Calculated properties

* hexagonal Co2Ge, double counting: fixed, bands: pbesol, kelvin: 600: PBEsol+DMFT at 600 K with a fixed double counting magnetic ions' share of the states at the poorer edge of the gap by DMFT, taken as 0 if there is no gap or a wide band sets it 0.00 %, mean lasting moment of the Co atoms by DMFT 0.37 μB
* Sr6P3N (No. 148): r2SCAN magnetic moment 0.00 μB/atom
* CaAuAs(10-12) surface (No. 194): r²SCAN+rVV10 work function 3.71 eV
* tetragonal scheelite BiVO4 (I41/a): r2SCAN shear modulus 46 GPa, Young's modulus 125 GPa
* ZrB (R-3m): PBEsol density 6.24 g/cm³, energy above competing phases 37 meV/atom, states at Fermi level 0.33 per eV per atom [expt.: ZrB (NaCl type, Fm-3m): density 6.5 g/cm³]
* 3R delafossite YCuO2: r2SCAN formation energy -2.59 eV/atom
* MoTe2O7 (No. 14): HSE06 calculated least direct gap 4.10 eV, calculated band gap with spin-orbit coupling 4.02 eV
* W4MoO12 (No. 12): r2SCAN formation energy -2.10 eV/atom
* LiNiO2 (C2/m): r2SCAN formation energy -1.54 eV/atom [expt.: LiNiO2 (R-3m): formation enthalpy -593.2 kJ/mol (powder, 298 K, high-temperature oxide melt drop solution calorimetry)]
* CdAlSbSe (No. 160): AFQMC on cohesion (with the RPA's size correction) cohesive energy by AFQMC 3.064 eV per atom, share of the cohesive energy that comes from correlation 43 %
* hexagonal Mn5Si3 (P63/mcm), j: 0.5, double counting: fixed, bands: r2scan, kelvin: 600: r²SCAN+DMFT at 600 K with J = 0.5 eV and a fixed double counting magnetic ions' share of the states at the poorer edge of the gap by DMFT, taken as 0 if there is no gap or a wide band sets it 0.00 %
* PuNi3-type ThFe3 (No. 166): r2SCAN largest atomic moment 2.75 μB, magnetisation 1.16 T, size of the spin polarisation at Fermi level 45 %, lead of parallel spins over the best other order 20 meV per magnetic atom [expt.: saturation moment per atom 1.03 μB (PuNi3 type, 0 K)]